Simulation summary

LaGa2, (11-20) slab, thickness ≈ 8 Å, Ge substituted for the outermost Ga
functional: GGA-PBEsol
remark: doubtful
density of states within about 0.2 eV of the Fermi energy: 0.528 states/eV per atom

rhombohedral LuSbO3 (space group #148)
functional: MACE-MPA-0+D3(BJ) (machine-learned potential)
average volume per atom: 15.3 A^3/atom

monoclinic Mg6SeSTe4 (space group #8)
functional: HSEsol
calculated band gap Eg: 1.13 eV

WSi2, (0001) slab, thickness ≈ 9 Å, As substituted for the outermost Si
functional: GGA-PBEsol
work function φ: 4.28 eV

orthorhombic Cd2SnO4, (010) surface, 15.2 Å thin film
functional: GGA-PBE
avg. NN distance rNN: 2.128 Å
distance between the top and bottom atomic planes of the slab: 13.81 Å
separation of the closest pair of atoms: 2.062 Å

carobbiite (KF), (001) surface, 16.0 Å thin film
functional: r²SCAN
remark: doubtful
calculated band gap Eg: 6.08 eV
experiment: bulk KF (Fm-3m): band gap = 10.8 eV

orthorhombic ScTaB2 (space group #31)
functional: MS2
calculated band gap Eg: 0.00 eV

rhombohedral ordered In0.5Ga0.5P0.75As0.25 (space group #160), neutral P-on-As antisite defect (P_As), relative to the pure elements, supercell of 32 atoms
functional: GGA-PBEsol
E_f: -0.21 eV

monoclinic ordered Hg0.25Zn0.75Te0.25Se0.75 (space group #8)
functional: PET-MAD-S 1.6 (machine-learned potential)
bulk modulus B: 53 GPa

trigonal ordered GaTe0.5Se0.5 (space group #156), isolated sheet, thickness of 2 layers
functional: PBE+D3(BJ)
remark: doubtful
VBM depth below vacuum: 5.46 eV

Al3BiAsSb (space group P3m1), Pb substituting for Al (next to 1 As and 3 Sb), 1 in 12
functional: r²SCAN
a: 4.339 Å
lattice constant c: 10.63 Å
mean dopant-site bond length (CN = 4): 2.873 Å
relative variation of the volume per atom: 3.147 %

hexagonal AgAl (space group #187), neutral Al vacancy (V_Al), (0001) biaxial strain ε = +0.8%, 36-atom cell, Ag-rich limit
functional: GGA-PBEsol
E_f: 0.10 eV

bcc Fe, (001) surface, 4.3 Å thin film
functional: EAM (force field)
surface formation energy: 2.47 J m-2
experiment: Fe (Im-3m): mean surface energy = 1.95 J/m² (in ultra high vacuum or helium)

orthorhombic ordered TlGaTe1.5Se0.5 (space group #42)
functional: GGA-PBEsol
calculated density: 7.340 g/cm^3
avg. NN distance rNN: 2.744 Å
a: 6.665 Å
cell parameter along the b axis: 11.64 Å
lattice constant c: 11.79 Å
average distance d_avg from Te to the 2 nearest atoms: 2.652 Å

monoclinic ordered In0.25Ga0.5Al0.25P (space group #8), (010) surface, 3.9 Å thin film
functional: PET-OMat-S (machine-learned potential)
surface formation energy: 0.53 J m-2

LiOH, isolated sheet
functional: PBE+D3(BJ)
E_vac − E_CBM: 0.59 eV

trigonal LaYO3 (space group #156), (11-20) surface, 7.6 Å thin film
functional: HSE06@PBE
E_vac − E_CBM: 1.10 eV

body-centered cubic Nb, (311) surface, 4.5 Å thin film
functional: PW91
remark: doubtful: it includes the strain energy of another functional's geometry
surface formation energy: 2.33 J m-2
experiment: Nb (Im-3m): mean surface energy = 2.1 J/m² (high temperature, near melting point)

hexagonal HfMoP (space group #189), (10-10) surface, 11.9 Å thin film
functional: GGA-PBEsol
remark: doubtful
density of states within about 0.2 eV of the Fermi energy: 0.542 states/eV per atom

monoclinic PdSeS (space group #14), neutral H interstitial defect (H_i), relative to the pure elements, supercell of 24 atoms
functional: optB88-vdW
remark: doubtful: it includes the strain energy of another functional's geometry
E_f: 0.61 eV

SnSi3GeC3 (space group Cm)
functional: r²SCAN
average distance d_avg from Ge to the 4 nearest atoms: 2.040 Å
average distance d_avg from C to the 4 nearest atoms: 2.036 Å

monoclinic GaAl6As7 (space group #8), neutral Ga-on-Al antisite defect (Ga_Al) (site 2 of 6), 42-atom host supercell
functional: GGA-PBE
calculated highest occupied to lowest unoccupied eigenvalue gap: 1.168 eV

rhombohedral Sn2CGe (space group #160)
functional: GGA-PBEsol
ΔEf: 0.65 eV/atom

orthorhombic SiO2 (space group #46), neutral Si vacancy (V_Si), 48-atom host supercell
functional: GGA-PBEsol
calculated widest band gap in the vicinity of the Fermi level: 4.063 eV
calculated highest occupied to lowest unoccupied eigenvalue gap: 0.466 eV
experiment: undoped SiO2 (quartz, P3121): band gap = 9.0 eV (approximate)